In the lab, SrC2 (I4/mmm) shows a highest zone-centre phonon of 1850 cm⁻¹ (powder).
Q: What does vdW-DF3-opt1 give for tetragonal SrC2 (strontium carbide) (P42/mnm) (remark: without LO-TO splitting)?
A: The maximum zone-center phonon frequency (no LO-TO splitting) is 1907 cm⁻¹.

Task: estimate the TASK result for tetragonal BeHg2MgTe4 (I-4).
Answer: theoretical min. direct gap 1.686 eV